Calculated properties

Ag₅Sr [P6/mmm], (112̄0)-plane biaxial strain: +1.5% by SCAN+rVV10 → atomic volume 21.4 Å³ per atom; vs expt.: unstrained Ag5Sr (P6/mmm): volume 21.29 Å³/atom (diffraction)